Calculated properties

r2SCAN+rVV10 with independent particles and G0W0's gap, at long wavelengths predicts that TaIn2BrF6 (P-3) has an independent-particle birefringence Δn in the long-wavelength limit of 0.079 and a n(0) (IPA) of 1.82.
r²SCAN predicts that Cu5Li9Si5 (R3m) has a volume per atom of 12.2 Å3/atom.
time-dependent r2SCAN gives Al7Cu4Ru (R-3m) a main EELS peak energy (TDDFT) of 17.1 eV.
r2SCAN+rVV10 with independent particles and r2SCAN+rVV10's gap, where absorption reaches 1 per μm predicts that ordered Ba0.5Sr0.5As (P63/mmc) has an E(α = 1 μm⁻¹) of 0.52 eV.
r²SCAN predicts that Zr4Li6S11 (C2/m) (remark: without LO-TO splitting) has an ω_max(Γ) of 405 cm^-1.
r²SCAN gives Os3LaSi2 (P6/mmm) a volume per atom of 16.9 Å3/atom.
HSE06 predicts that cubic SnBaO3 (Pm-3m) has a calculated energy gap of 2.51 eV. Experiment gives it a band gap of 3.1 eV (perovskite).
r²SCAN gives CaIrO3-type TiCaO3 (spin polarisation off) a ΔHf of -3.38 eV per atom. When TiCaO3 (Pnma) is measured, the formation enthalpy is -1661 kJ/mol (298 K, Kubaschewski's thermochemical tables).
r2SCAN, averaged at 300 K gives BaZnO2 (P3121) a mean hole effective mass mh* of 4.04 m_0.
r2SCAN+rVV10 gives PmTeCl (P4/nmm) a volume per atom of 26.6 Å3/atom.
r2SCAN+rVV10 predicts that SnBrF (Pnma) has a ΔHf of -1.62 eV per atom.
PBE gives L12 YAl3 (Pm-3m) (wavelength: 633, thickness: 10) a CIE 1976 colour parameter b* of 1, a CIELAB chroma C*ab of 3, a solar absorptance of a flat surface of 36 %, a T_vis (10 nm film) of 10 % and an energy width of the hyperbolic regime of 0.00 eV.
r2SCAN+rVV10 gives Rb7Au3W2O8 (P-3m1) a mass density of 5.62 g/cm^3, a decomposition energy ΔEd (compound minus competing phases) of 80 meV per atom and a cohesive energy Ec of 4.52 eV per atom.
r2SCAN+rVV10 predicts that CuNaRb2S2 (Ibam) has an electric field gradient Vzz at the Cu site of -10.31 10²¹ V/m², a copper quadrupole asymmetry parameter of 0.50, a ⁶³Cu nuclear quadrupole resonance frequency of 28.56 MHz and a ⁶³Cu quadrupole coupling constant of 54.86 MHz.
r²SCAN predicts that CoBe4 (P-3m1) has a volume per atom of 8.8 Å3/atom.
r²SCAN gives BiSr (P63/mmc) a volume per atom of 39.5 Å3/atom.
r2SCAN+rVV10 predicts that bazirite (ZrBaSi3O9) has a mass density of 3.82 g/cm^3, a decomposition energy ΔEd (compound minus competing phases) of 0 meV per atom and a cohesive energy Ec of 6.78 eV per atom. When it is measured, the density is 3.82 g/cm³ (bazirite).
r²SCAN predicts that ordered CaSn0.5Ge0.5Te2 (Cm) has a ΔHf of -1.02 eV per atom.
HSE06 predicts that Al3CuAs2Se2 (P-4m2) has a calculated energy gap of 2.03 eV.
r2SCAN+rVV10 predicts that BaSbO2I (Cmcm) has a dn_avg/dP of 24.96 10⁻³ per GPa, a maximum stress-optic constant C of 19.85 per TPa, a largest longitudinal-mode acousto-optic figure of merit of 42.5 10⁻¹⁵ s³/kg and a largest Brillouin scattering figure of merit n⁷p²/ρv of 587.8 10⁻⁹ m² s/kg.
r2SCAN, averaged at 300 K gives In3LuSr2O8 (Pmn21) a mean hole effective mass mh* of 5.14 m_0.
r2SCAN+rVV10 gives Hf2BCl2 (P63/mmc) a majority-minus-minority spin polarisation of the current of 0.0 %, a square root of the Fermi-surface average of v_F² of 4.27 10⁵ m/s, a minimum directional plasma frequency of 0.53 eV, a ρλ of 26.1 10⁻¹⁶ Ω m², a ρλ along the best axis of 17.7 10⁻¹⁶ Ω m² and a resistivity times electron mean free path along the axis where the product is largest of 452.6 10⁻¹⁶ Ω m².
r²SCAN gives ZnCuSr3N3 (I4mm) a net spin moment of 0.00 μB/atom.
LDA gives MnK2Cl6 (Fm-3m) an attenuation length at a wavelength of 30.4 nm from time-dependent DFT of 79.0 nm, an attenuation length at a wavelength of 58.4 nm from time-dependent DFT of 9.5 nm, a TD-DFT reflectivity R at λ = 30.4 nm of 0.53 %, a TD-DFT reflectivity R at λ = 58.4 nm of 8.7 % and a ratio of the absorption depth at 30.4 nm to that at 58.4 nm of 8.3.
r2SCAN+rVV10 predicts that NiGe3P4 (I-42m) has a volume per atom of 18.7 Å3/atom.
r²SCAN predicts that Tl2Th (Imma) has a mass density of 12.40 g/cm^3, a cohesive energy Ec of 3.49 eV per atom and a Fermi-level density of states of 0.321 per eV per atom.
r2SCAN+rVV10 gives SrAg2 (P6/mmm) a ΔHf of -0.24 eV per atom.
r²SCAN predicts that IrN (F-43m) has a mass density of 14.02 g/cm^3, a decomposition energy ΔEd (compound minus competing phases) of 757 meV per atom, a cohesive energy Ec of 5.21 eV per atom and a Fermi-level density of states of 0.62 per eV per atom.
r2SCAN+rVV10 gives CuGeSiP3 (Cc) an electron effective mass for density of states calculations of 0.35 m_0, an electron effective mass in the lightest direction of 0.16 m_0, a maximum directional electron effective mass of 0.30 m_0, a vertical energy gap from the conduction band edge to the next band up of 0.58 eV, a valence-band DOS effective mass of 0.55 m_0 and a minimum eigenvalue of the hole effective-mass tensor of 0.14 m_0.
r²SCAN predicts that ordered Mg0.5Zn0.5Pd (I4/mmm) has a volume per atom of 14.7 Å3/atom.
r2SCAN+rVV10 predicts that HfLiS2 (R-3m) has a mass density of 6.09 g/cm^3, a decomposition energy ΔEd (compound minus competing phases) of 36 meV per atom, a cohesive energy Ec of 5.32 eV per atom and a Fermi-level density of states of 0.29 per eV per atom.
r2SCAN, from the Fermi surface gives NiMoP2 (P63/mmc) an average Drude plasma frequency of 3.40 eV.